Calculations on ordered AlP0.8As0.2 (space group I-4m2) (pressurized to 1 GPa) with DFT (r2SCAN) (remark: without LO-TO splitting) yield an ω_max(Γ) of 485 cm^-1.

With DFT (PBEsol), we obtain for CaZrBi2 (space group R-3m) a lowest zone-center optical phonon frequency (negative if imaginary) of 86.60 cm^-1.

Calculations on Sc3SnO (space group Pm-3m) with AM05 (remark: without LO-TO splitting) yield an ω_max(Γ) of 450 cm^-1.

Calculations on TaRhNi2 (space group P4/mmm) with DFT (LDA) yield a DOS within ~0.2 eV of EF of 0.362 states/eV per atom and a mean magnitude of the group velocity on the Fermi surface of 2.506 10⁵ m/s.

Calculations on CaCo2SiP (space group I4mm) with PET-OMat-S (machine-learned potential) (remark: without LO-TO splitting) yield an ω_max(Γ) of 379 cm^-1.

With PBEsol+D3, we obtain for CNH6F (space group R3m) an average volume per atom of 8 Å³/atom.

Calculations on MgPt2Al (space group P4/mmm) with DFT (PBEsol) yield a DOS within ~0.2 eV of EF of 0.275 states/eV per atom, a mean magnitude of the group velocity on the Fermi surface of 7.266 10⁵ m/s, a G_VRH of 68.96 GPa, an aggregate Young's modulus Y (VRH) of 180.7 GPa, a stiffness matrix element C11 of 254.1 GPa and a stiffness matrix element C12 of 92.26 GPa.

Calculations on CsAgC2 (space group P4/mmm) with DFT (PBEsol) (remark: doubtful) yield a reciprocal of the direction-averaged inverse hole effective mass of 0.820 m_0.

Calculations on D022 tantalum trialuminide (space group I4/mmm) with optB86b-vdW yield an average volume per atom of 16 Å³/atom. Experimentally, it has a volume of 15.75 Å³/atom (293 K, diffraction).

Calculations on Ba4PCl5 (space group Immm) with DFT (PBEsol) yield a formation energy per atom of -2.3 eV/atom.

Calculations on 3R-tungsten diselenide (space group R3m) (biaxial ε∥ = +1%, (0001) plane) with GFN1-xTB (tight binding) (remark: doubtful: it relaxed to a cell whose proportions differ from the given one's by over 8%) yield an average volume per atom of 19 Å³/atom. When unstrained WSe2 (P63/mmc) is measured, the volume is 20.26 Å³/atom (diffraction).

Calculations on ordered Rb0.5Na0.5ZnAs (space group P-3m1) with DFT (r2SCAN) yield an average volume per atom of 25 Å³/atom.